First-principles data

1. HfSiO<sub>4</sub> (F-43m): PBE0@PBE calculated minimum direct band gap 7.147 eV
2. PtHfS<sub>4</sub> (P2/m), (100) biaxial strain, ε = +1.5%: GW (G₀W₀@PBE) calculated minimum direct band gap 1.532 eV
3. cubic perovskite HfSrO<sub>3</sub>: AM05 calculated minimum direct band gap 3.943 eV [experiment: HfSrO3 (Pnma): band gap = 6.1 eV (film, spectroscopic ellipsometry)]
4. ordered Sn<sub>0.25</sub>Ge<sub>0.25</sub>Si<sub>0.5</sub>O<sub>2</sub> (Pm), (010) plane strained biaxially by +2%, remaining dimensions unchanged: GW (G₀W₀@PBE) calculated minimum direct band gap 3.526 eV
5. LaOI (P4/nmm): DFT (PBE) calculated minimum direct band gap 3.175 eV [experiment: optical gap = 4.82 eV (powder, diffuse reflectance edge)]
6. Hf4SSe7 (Cm): PBE+D3(BJ) calculated minimum direct band gap 0.362 eV
7. Sr2HfSnO6 (I4/m), -1% uniaxial strain along [110]: PBE0@PBE calculated minimum direct band gap 6.393 eV
8. ZrAl<sub>2</sub>PbO<sub>6</sub> (R32), with the lattice vectors of BaAl<sub>2</sub>ZrO<sub>6</sub>: DFT (PBEsol) calculated minimum direct band gap 2.852 eV
9. WTeMo<sub>2</sub>O<sub>12</sub> (P4), (100) biaxial strain, ε = -1.5%: B3LYP calculated minimum direct band gap 2.278 eV
10. ordered Mg<sub>0.5</sub>Zn<sub>0.5</sub>O (Cm), uniaxial [010] strain of -2.4%: HSE06@PBE calculated minimum direct band gap 3.577 eV [experiment: Mg0.5Zn0.5O (alloy, P63mc): band gap = 4.5 eV (film)]
11. GaInO<sub>3</sub> (R-3), (0001) biaxial strain, ε = +1%: HSE06@PBE calculated minimum direct band gap 3.393 eV [experiment: unstrained GaInO3 (β-Ga2O3 type, C2/m): band gap = 3.3 eV (approximate)]
12. α-cristobalite-like CO2 (P41212): DFT (PBEsol) calculated minimum direct band gap 6.737 eV